Computed values

ordered MoS0.5Se1.5 (space group P3m1, trigonal) was studied in DFT-PBE, where its calculated band gap E_g equals 0.68 eV.
rutile GeO2 was studied in DFT-PBE (remark: doubtful; without LO-TO splitting), where its top zone-centre optical mode equals 786 cm-1. Experimentally, it has a highest zone-centre phonon of 873 cm⁻¹ (rutile-type, 300 K, micro-Raman spectroscopy).
Within PET-MAD-S 1.6 (machine-learned potential), ScH2F (space group P4/mmm, tetragonal) (remark: without LO-TO splitting) is found to have a top zone-centre optical mode of 1396 cm-1.
Co4Pt3Pd (space group Pmmm) was studied in DFT-PBEsol, where its total magnetic moment per atom equals 1.10 μB per atom.
Tl2Al5 (space group C2/m) was studied in DFT-PBEsol, where its calculated band gap E_g equals 0.00 eV.
Within PET-OMAD-S (machine-learned potential), NbTi3Si2Ge2 (space group Pmmm) (+2% uniaxial strain along [001]) is found to have an average volume per atom of 15.3 Å³/atom.
Within DFT-PBEsol, ordered IrGe0.125Si0.875 (space group R3, rhombohedral) is found to have a density ρ of 14.02 g/cm³, a mean nearest-neighbour (NN) spacing of 2.469 angstrom, a unit cell dimension a of 6.703 angstrom, a lattice parameter c of 16.50 angstrom and a mean Ir-site bond distance (CN = 13) of 2.734 angstrom.
HfP (space group Fm-3m, cubic) was studied in DFT-r2SCAN, where its density of states N(E) averaged over approximately E_F ± 0.2 eV equals 0.403 states/eV per atom and its mean magnitude of the group velocity on the Fermi surface equals 9.121 10⁵ m/s.
Al5Cu2NiRh2 (space group C2/m, monoclinic) (-1.6% uniaxial strain along [010]) was studied in SevenNet-0 (machine-learned potential), where its average volume per atom equals 14.1 Å³/atom.
Cu4O2SeS (space group P2) was studied in DFT-PBEsol, where its calculated band gap E_g equals 0.00 eV.
NiScP (space group F-43m, cubic) was studied in DFT-PBEsol, where its arithmetic mean of the Voigt and Reuss shear moduli equals 77.53 GPa, its Hill Young's modulus E_H equals 196.9 GPa, its elastic tensor component C11 equals 242.6 GPa, its elastic tensor component C12 equals 92.87 GPa and its elastic tensor component C44 equals 79.37 GPa.
Within optB88-vdW, ordered GaTe0.5Se0.5 (space group R3m, rhombohedral) (remark: without LO-TO splitting) is found to have a top zone-centre optical mode of 285 cm-1.